{"formula": "monoclinic NaYCoWO6", "sg": "P2_1", "case": "neutral Y-on-Na antisite defect (YNa), 40-atom supercell", "xc": "DFT-LDA", "calculated widest DOS gap near the Fermi level E_F [eV]": 0.445}
{"formula": "monoclinic Mg2Cd5STe6", "sg": "Cm", "case": "neutral H interstitial (H_{i}), 28-atom supercell", "xc": "r2SCAN meta-GGA", "calculated widest DOS gap near the Fermi level E_F [eV]": 1.200, "calculated E_LUMO − E_HOMO [eV]": 0.000}
{"formula": "Sr3V2AsO7", "sg": "Cm", "case": "middle pair", "xc": "r²SCAN+D3(BJ)-ATM", "calculated widest DOS gap near the Fermi level E_F [eV]": 0.752, "calculated E_LUMO − E_HOMO [eV]": 0.000}
{"formula": "tetragonal CaMgP", "sg": "I4/mmm", "case": "neutral Ca vacancy defect (VCa), 30-atom supercell", "xc": "HSE06 hybrid DFT", "calculated widest DOS gap near the Fermi level E_F [eV]": 0.243, "calculated E_LUMO − E_HOMO [eV]": 0.000}
{"formula": "tetragonal perovskite SrHfO3", "case": "Te substituting for Hf (TeHf), doped with 25% tellurium", "xc": "DD-r²SCANH", "remark": "doubtful: the cell's symmetry or starting geometry may have kept it from a lower structure", "calculated widest DOS gap near the Fermi level E_F [eV]": 4.194, "calculated E_LUMO − E_HOMO [eV]": 4.194, "experimental value": "undoped SrHfO3 (cubic perovskite, Pm-3m): band gap 6.1 eV"}
{"formula": "hexagonal delafossite ScCuO2", "case": "Au substituting for Sc (AuSc), 1 out of 8", "xc": "DFT (PBEsol)", "remark": "doubtful: the moment doesn't fit the electron count, so bands are partly filled on this k-mesh", "calculated widest DOS gap near the Fermi level E_F [eV]": 1.323, "calculated E_LUMO − E_HOMO [eV]": 0.000, "experimental value": "undoped ScCuO2 (phase not stated): band gap 3.5 eV"}
{"formula": "Cs2PtCl2Br2", "sg": "Pmm2", "case": "Te substituting for Br, 1 in 8", "xc": "r²SCAN+D3(BJ)", "calculated widest DOS gap near the Fermi level E_F [eV]": 0.905, "calculated E_LUMO − E_HOMO [eV]": 0.418}
{"formula": "Ga8P3As5", "sg": "R3m", "xc": "HSE06 hybrid DFT", "calculated widest DOS gap near the Fermi level E_F [eV]": 1.746, "calculated E_LUMO − E_HOMO [eV]": 1.746}
{"formula": "cubic AlNbO4", "sg": "F-43m", "xc": "r2SCAN meta-GGA", "calculated widest DOS gap near the Fermi level E_F [eV]": 5.471, "calculated E_LUMO − E_HOMO [eV]": 5.471}
{"formula": "tetragonal zircon BiVO4", "sg": "I41/amd", "case": "Br substituting for O, 1 in 24", "xc": "HISS", "calculated widest DOS gap near the Fermi level E_F [eV]": 3.441, "calculated E_LUMO − E_HOMO [eV]": 3.441, "cell spin magnetic moment [Bohr magnetons]": 1, "maximum site-projected spin moment [Bohr magnetons]": 0.735}
{"formula": "rhombohedral Sr3NiIrO6", "sg": "R-3c", "xc": "HSE03", "calculated widest DOS gap near the Fermi level E_F [eV]": 1.410, "calculated E_LUMO − E_HOMO [eV]": 1.136, "maximum site-projected spin moment [Bohr magnetons]": 1.732, "experimental value": "ordered moment 1.5 μB (rhombohedral chain structure (K4CdCl6-type), for Ni, 2 K, neutron powder diffraction)"}
{"formula": "wolframite-type ScTaO4", "case": "Lu substituting for Ta (LuTa), 1 out of 4", "xc": "HSE06 hybrid DFT", "calculated widest DOS gap near the Fermi level E_F [eV]": 3.656, "calculated E_LUMO − E_HOMO [eV]": 1.405, "cell spin magnetic moment [Bohr magnetons]": 2, "maximum site-projected spin moment [Bohr magnetons]": 0.755}
{"formula": "orthorhombic NaLaHf2O6", "sg": "Imm2", "case": "Nb substituting for Hf (NbHf), 1 out of 8", "xc": "HSE06 hybrid DFT", "calculated widest DOS gap near the Fermi level E_F [eV]": 3.277, "calculated E_LUMO − E_HOMO [eV]": 1.555, "cell spin magnetic moment [Bohr magnetons]": 1, "maximum site-projected spin moment [Bohr magnetons]": 0.705}
{"formula": "trigonal Hf2S3Se", "sg": "P3m1", "case": "vanadium substituting for Hf (site 4 of 4), 1 out of 12", "xc": "B3LYP", "remark": "doubtful", "calculated widest DOS gap near the Fermi level E_F [eV]": 0.523}
{"formula": "trigonal Ga4TeSe2S", "sg": "P3m1", "xc": "PBE0", "calculated widest DOS gap near the Fermi level E_F [eV]": 2.185, "calculated E_LUMO − E_HOMO [eV]": 2.185}
{"formula": "cubic perovskite CsMnCl3", "case": "neutral H interstitial (H_{i}), 30-atom supercell", "xc": "HSE06 hybrid DFT", "calculated widest DOS gap near the Fermi level E_F [eV]": 2.677, "calculated E_LUMO − E_HOMO [eV]": 2.677, "cell spin magnetic moment [Bohr magnetons]": 1, "maximum site-projected spin moment [Bohr magnetons]": 4.580}
{"formula": "baryte-type CsMnO4", "case": "Re substituting for Mn (ReMn), 1 out of 4", "xc": "HSE06 hybrid DFT", "calculated widest DOS gap near the Fermi level E_F [eV]": 3.762, "calculated E_LUMO − E_HOMO [eV]": 3.762}
{"formula": "ScIn2AlN4", "sg": "Amm2", "xc": "GW (G0W0 from r²SCAN)", "calculated widest DOS gap near the Fermi level E_F [eV]": 2.163, "calculated E_LUMO − E_HOMO [eV]": 2.163}
{"formula": "monoclinic Ca2CoTeO6", "sg": "P2_1/c", "case": "neutral Ca-on-Co antisite defect (CaCo), 40-atom supercell", "xc": "HSE12s", "calculated widest DOS gap near the Fermi level E_F [eV]": 4.691, "calculated E_LUMO − E_HOMO [eV]": 4.691, "cell spin magnetic moment [Bohr magnetons]": 9, "maximum site-projected spin moment [Bohr magnetons]": 2.756}
{"formula": "BaS3", "sg": "P21212", "case": "K substituting for Ba (10-fold site), 1 in 8", "xc": "HSE06 hybrid DFT", "calculated widest DOS gap near the Fermi level E_F [eV]": 1.801, "calculated E_LUMO − E_HOMO [eV]": 0.000, "experimental value": "BaS3 (P-421m): optical gap 2.6 eV (give or take 0.1, at room temperature, from a Tauc plot of transmittance, on a polycrystalline film)"}
{"formula": "triclinic Sb4S3Te3", "sg": "P1", "xc": "HSE06 hybrid DFT", "calculated widest DOS gap near the Fermi level E_F [eV]": 1.377, "calculated E_LUMO − E_HOMO [eV]": 1.377}
{"formula": "monoclinic In4GaAl3N8", "sg": "Cm", "xc": "DFT (PBEsol)", "calculated widest DOS gap near the Fermi level E_F [eV]": 0.793, "calculated E_LUMO − E_HOMO [eV]": 0.793}
{"formula": "RbK2Bi", "sg": "Fm-3m, #225", "case": "neutral Rb on the K site, 32-atom host supercell", "xc": "HSE06 hybrid DFT", "calculated widest DOS gap near the Fermi level E_F [eV]": 0.767, "calculated E_LUMO − E_HOMO [eV]": 0.767}
{"formula": "rhombohedral Ga3PSb2", "sg": "R3", "case": "neutral Ga-on-Sb antisite defect (GaSb) (site 2 of 2), 24-atom supercell", "xc": "HSE06 hybrid DFT", "calculated widest DOS gap near the Fermi level E_F [eV]": 0.211, "calculated E_LUMO − E_HOMO [eV]": 0.000}
{"formula": "rhombohedral SrCaPI", "sg": "R3m", "case": "neutral P vacancy defect (VP), 28-atom supercell", "xc": "HSE06 hybrid DFT", "calculated widest DOS gap near the Fermi level E_F [eV]": 1.066, "calculated E_LUMO − E_HOMO [eV]": 0.000}
{"formula": "ZnO", "xc": "DD-r²SCANH", "calculated widest DOS gap near the Fermi level E_F [eV]": 3.347, "calculated E_LUMO − E_HOMO [eV]": 3.347, "experimental value": "band gap 3.37 eV (wurtzite, bulk)"}
{"formula": "Ag2ZnSnS4", "sg": "I-42m", "xc": "HSE06 hybrid DFT", "calculated widest DOS gap near the Fermi level E_F [eV]": 1.381, "calculated E_LUMO − E_HOMO [eV]": 1.381}
{"formula": "Cd5Zn3Se8", "sg": "Cm", "case": "neutral Zn interstitial, 32-atom cell", "xc": "HSE06 hybrid DFT", "calculated widest DOS gap near the Fermi level E_F [eV]": 0.626, "calculated E_LUMO − E_HOMO [eV]": 0.626}
{"formula": "orthorhombic HfTiO4", "sg": "Pnc2", "case": "Pd substituting for Ti (PdTi), 1 out of 4", "xc": "HSE12", "calculated widest DOS gap near the Fermi level E_F [eV]": 3.443, "calculated E_LUMO − E_HOMO [eV]": 3.443, "experimental value": "HfTiO4 (orthorhombic, Pbcn): optical gap 3.42 eV (film, annealed, indirect allowed transition, XPS Hf:Ti 0.38:0.62, optical absorption)"}
{"formula": "orthorhombic Sn2Ge3Si3", "sg": "Amm2", "xc": "r²SCANh", "calculated widest DOS gap near the Fermi level E_F [eV]": 0.447, "calculated E_LUMO − E_HOMO [eV]": 0.447}
{"formula": "orthorhombic AgAlS2", "sg": "Pna2_1", "xc": "B3PW91", "calculated widest DOS gap near the Fermi level E_F [eV]": 3.650, "calculated E_LUMO − E_HOMO [eV]": 3.650, "experimental value": "AgAlS2 (I-42d): band gap 3.19 eV (single crystal, 300 K, thermoreflectance)"}
{"formula": "monoclinic YSeO3F", "sg": "P2_1/m", "xc": "OFR2", "calculated widest DOS gap near the Fermi level E_F [eV]": 4.069, "calculated E_LUMO − E_HOMO [eV]": 4.069}